Calculated properties

formula	symmetry	system	method	remark	result	measured
Cu$_2$Sr$_2$O$_5$	Pbam	uniaxial [001] strain of -1%	r2SCAN	-	unit-cell parameter a 5.495 Å; cell parameter along the b axis 10.93 Å; unit cell dimension c 3.666 Å; crystallographic density D$_x$ 5.766 g/cm3; ⟨d$_{NN}$⟩ 2.020 Å; distance from oxygen to the closest atom in its first coordination shell 1.843 Å	Cu2Sr2O5 (Pbam): a = 5.424, b = 10.837, c = 3.731 Å (powder X-ray diffraction, on the paper's own axes)
YCu2O4	I41/a	-	r2SCAN	-	unit-cell parameter a 5.638 Å; unit cell dimension c 9.570 Å; crystallographic density D$_x$ 6.113 g/cm3; ⟨d$_{NN}$⟩ 1.949 Å; distance from copper to the closest atom in its first coordination shell 1.878 Å; first-shell Cu bond distance (max.) 1.897 Å	-
NpLi$_3$O$_4$	Fmmm	-	PBEsol	-	unit-cell parameter a 6.277 Å; cell parameter along the b axis 8.236 Å; unit cell dimension c 12.76 Å; crystallographic density D$_x$ 6.480 g/cm3; ⟨d$_{NN}$⟩ 2.040 Å	-
InPt$_2$Zr	Fm$\bar{3}$m	-	r2SCAN	-	unit-cell parameter a 6.614 Å; crystallographic density D$_x$ 13.69 g/cm3; ⟨d$_{NN}$⟩ 2.864 Å	-
Co3Ni5	Pmm2	-	r2SCAN	-	unit-cell parameter a 2.459 Å; cell parameter along the b axis 3.995 Å; unit cell dimension c 8.605 Å; crystallographic density D$_x$ 9.235 g/cm3; ⟨d$_{NN}$⟩ 2.448 Å	-
B4P3As	P3m1	-	PBEsol	-	unit-cell parameter a 3.226 Å; unit cell dimension c 10.70 Å; crystallographic density D$_x$ 3.634 g/cm3; ⟨d$_{NN}$⟩ 1.973 Å; distance from boron to the closest atom in its first coordination shell 1.958 Å; first-shell B bond distance (max.) 2.084 Å	-
Pt$_5$Mn$_3$	P2/m	(001) plane strained biaxially by -0.5%	PBEsol	-	unit-cell parameter a 5.398 Å; cell parameter along the b axis 3.838 Å; unit cell dimension c 5.458 Å; crystallographic density D$_x$ 16.75 g/cm3; ⟨d$_{NN}$⟩ 2.662 Å; distance from manganese to the closest atom in its first coordination shell 2.632 Å	-
Hf$_3$Ba$_4$S$_{10}$	I4/mmm	-	r2SCAN	-	unit-cell parameter a 4.973 Å; unit cell dimension c 35.57 Å; crystallographic density D$_x$ 5.306 g/cm3; ⟨d$_{NN}$⟩ 2.677 Å; distance from barium to the closest atom in its first coordination shell 3.119 Å; first-shell Ba bond distance (max.) 3.548 Å	-
HfSe$_2$	R$\bar{3}$m	-	r2SCAN+D3(BJ)	-	unit-cell parameter a 3.746 Å; unit cell dimension c 19.04 Å; crystallographic density D$_x$ 7.242 g/cm3; ⟨d$_{NN}$⟩ 2.663 Å	HfSe2 (P-3m1): density = 7.46 g/cm³
MoSn2S5Se	Cm	-	r2SCAN+rVV10	-	unit-cell parameter a 13.18 Å; cell parameter along the b axis 3.555 Å; unit cell dimension c 8.870 Å; crystallographic density D$_x$ 4.701 g/cm3; ⟨d$_{NN}$⟩ 2.473 Å; lattice angle β of the conventional cell 103.2 deg	-
C$_4$H$_{24}$F$_{12}$N$_{12}$Zr$_2$	P$\bar{1}$	-	r2SCAN	doubtful: the cell may not be fully relaxed	unit-cell parameter a 8.162 Å; cell parameter along the b axis 8.230 Å; unit cell dimension c 9.988 Å; crystallographic density D$_x$ 1.928 g/cm3	-
AgAlS2	Pna21	+1.5% uniaxial strain along [001]	HSE06	-	unit-cell parameter a 6.599 Å; cell parameter along the b axis 7.992 Å; unit cell dimension c 6.556 Å; crystallographic density D$_x$ 3.823 g/cm3; ⟨d$_{NN}$⟩ 2.332 Å; distance from silver to the closest atom in its first coordination shell 2.561 Å	unstrained AgAlS2 (chalcopyrite, I-42d): density = 3.94 g/cm³
MgV2O2F8	C2/m	-	HSE06+D3	-	unit-cell parameter a 8.523 Å; cell parameter along the b axis 6.410 Å; unit cell dimension c 7.624 Å; crystallographic density D$_x$ 2.770 g/cm3; ⟨d$_{NN}$⟩ 1.750 Å; lattice angle β of the conventional cell 116.8 deg	-
Zn$_4$Cd$_2$S$_5$Te	P3	(0001) plane strained biaxially by -1.5%	r2SCAN	-	unit-cell parameter a 6.841 Å; unit cell dimension c 6.600 Å; crystallographic density D$_x$ 4.806 g/cm3; ⟨d$_{NN}$⟩ 2.384 Å; distance from cadmium to the closest atom in its first coordination shell 2.523 Å; first-shell Cd bond distance (max.) 2.790 Å	-
V2WN3	P3	-	r2SCAN	-	unit-cell parameter a 4.988 Å; unit cell dimension c 5.460 Å; crystallographic density D$_x$ 9.251 g/cm3; ⟨d$_{NN}$⟩ 1.972 Å; distance from vanadium to the closest atom in its first coordination shell 1.905 Å; first-shell V bond distance (max.) 2.071 Å	-
C$_3$F$_6$	P$\bar{1}$	-	r2SCAN+D3(BJ)	-	unit-cell parameter a 5.906 Å; cell parameter along the b axis 6.175 Å; unit cell dimension c 6.427 Å; crystallographic density D$_x$ 2.244 g/cm3; ⟨d$_{NN}$⟩ 1.328 Å; distance from fluorine to the closest atom in its first coordination shell 1.304 Å	-